Computed values

ScGa2AlSe6 [No. 146]; DFT (PBEsol) (remark: doubtful); mean clamped-ion dielectric constant 13.52; isotropically averaged refractive index n(λ → ∞) 3.677
MgIn2HfO6 [P-3m1], +1.5% uniaxial strain along [11-20]; r²SCAN+D3(BJ)-ATM; mean clamped-ion dielectric constant 4.347; isotropically averaged refractive index n(λ → ∞) 2.085
SnS2 [No. 227], +1% (001) biaxial strain; PBE+D3 (remark: doubtful); mean clamped-ion dielectric constant 6.841; vs lab value: unstrained SnS2 (P-3m1): electronic permittivity = 5.7 (along c)
ZnCd3S2Se2 [P3m1]; DFT (PBEsol) (remark: doubtful); mean clamped-ion dielectric constant 7.078; isotropically averaged refractive index n(λ → ∞) 2.660